| Formula | Symmetry | Functional | Result | expt. |
|---|---|---|---|---|
| Mg₃Hf₃Ni₅Pd intermetallic | Cmm2 | optB88-vdW | density of states N(E) averaged over approximately E_F ± 0.4 eV 0.612 states/eV per atom | - |
| ZrTiTa₄Mo₆ intermetallic | C2/m | rMS-RPBEl | density of states N(E) averaged over approximately E_F ± 0.4 eV 1.016 states/eV per atom | - |
| ZrNbWN3 | P-3m1 | HSE06 hybrid DFT | density of states N(E) averaged over approximately E_F ± 0.4 eV 0.305 states/eV per atom | - |
| CuAgP (copper silver phosphide) | F4̄3m | r2SCAN+SOC | density of states N(E) averaged over approximately E_F ± 0.4 eV 0.417 states/eV per atom; excess enthalpy over a mechanical mixture of Fm3̄m Cu₂P and Fm3̄m Ag₂P 98.84 meV atom⁻¹ | - |
| cubic SrRuO₃ | Pm3̄m | SCAN | density of states N(E) averaged over approximately E_F ± 0.4 eV 0.260 states/eV per atom; spin polarisation near the Fermi level -73.30 %; maximum local spin moment 1.384 μ_B | SrRuO3 (Pnma): ordered moment 1.4 μB (for Ru, neutron powder diffraction) |
| Ba₃FeBi₂O₉ (barium iron bismuth oxide) | P3̄m1 | HSE06 hybrid DFT | density of states N(E) averaged over approximately E_F ± 0.4 eV 0.061 states/eV per atom; spin polarisation near the Fermi level -38.20 %; G_H 75.42 GPa; Young's modulus E in the Hill approximation 190.8 GPa; C11 236.7 GPa; C12 85.92 GPa | - |
| SrMgPdSnGe | C222₁ | HISS | density of states N(E) averaged over approximately E_F ± 0.4 eV 0.312 states/eV per atom; excess enthalpy over a mechanical mixture of I4̄m2 SrMgPdGe₂ and I4̄m2 SrMgPdSn₂ 5.279 meV atom⁻¹ | - |
| Zr₄S₃SeTe₄ | P3m1 | r2SCAN+rVV10 | density of states N(E) averaged over approximately E_F ± 0.4 eV 0.233 states/eV per atom; G_H 17.51 GPa; Young's modulus E in the Hill approximation 44.02 GPa; C11 96.05 GPa; C12 23.31 GPa; C13 10.56 GPa | - |